Simulation summary

α-Si3N4 / WC / calculated minimum direct energy gap 4.563 eV [experiment: optical gap = 5.6 eV (powder, diffuse reflectance edge)]